First-principles data

monoclinic NaTe (C2/m, No. 12); B1WC; computed direct gap E$_g$,dir 1.445 eV
hexagonal YTeF (P$\bar{6}$m2, No. 187); DD-RSH-CAM; computed direct gap E$_g$,dir 1.507 eV
cubic RbGaH$_4$ (F$\bar{4}$3m, No. 216), +1% (111) biaxial strain; r²SCAN+D3(BJ)-ATM; cell volume per atom 17.6 Å3/atom
monoclinic YVO$_4$ (P2/c, No. 13), lattice parameters set to InVO$_4$ values; r²SCANh; computed band gap E$_g$ 3.33 eV [lab value: unstrained YVO4 (I41/amd): optical gap = 4.0 eV (absorption edge, approximate)]
hexagonal FrScTe$_2$ (P6$_3$/mmc, No. 194); MS1; computed direct gap E$_g$,dir 1.706 eV
orthorhombic Cd$_2$Al$_2$O$_5$ (Ima2, No. 46), lattice parameters set to Ca$_2$Al$_2$O$_5$ values; r²SCAN; avg. NN distance r$_{NN}$ 1.914 angstrom; average Cd-site bond length (7 nearest neighbors) 2.417 angstrom
monoclinic AlGa$_2$AsO$_7$ (Cm, No. 8); r²SCAN; density 4.750 g/cc; avg. NN distance r$_{NN}$ 1.761 angstrom; cell parameter a 6.371 angstrom; b lattice parameter 8.055 angstrom; lattice parameter c 5.079 angstrom; lattice parameter β (conventional cell) 108.6 degrees
rhombohedral KNa$_2$BiBr$_6$ (R3, No. 146), +0.8% (0001) biaxial strain; MACE-MPA-0 (machine-learned potential); lowest zone-center optical phonon frequency (negative if imaginary) 40.62 1/cm
MgSn2Se3 (P-3m1); PBEsol; formation energy per atom -0.67 eV per atom
rhombohedral In$_2$Al$_3$N$_5$ (R3m, No. 160), pressurized to 5 GPa; GW (G₀W₀@HSE06); computed direct gap E$_g$,dir 2.583 eV
Ca2SnO4 (Pbam), at 9 GPa; LDA; cell volume per atom 11.9 Å3/atom [lab value: Ca2SnO4 (Pbam) at ambient pressure: volume = 13.02 Å³/atom (diffraction)]
Mo2WN6 (C222); r²SCAN; mean interatomic distance between molybdenum and its 4 nearest neighbouring atoms 1.836 angstrom